First-principles data

Calculations on ZnGePAs [R3m] with r2SCAN yield a volume of 21.4 A^3/atom.

With PET-MAD-S 1.6 (machine-learned potential), we obtain for ordered Sn<sub>0.875</sub>Ge<sub>0.125</sub> [Cm] a formation energy per atom of 0.04 eV/atom.

As measured, TaNO (P21/c) has a volume of 10.66 Å³/atom (diffraction). With optB86b-vdW, we obtain for β-TaNO a volume of 10.8 A^3/atom.

Calculations on ZrV2O4 [Imma] with HSE06 yield a magnetic moment per atom of 0.00 μB per atom.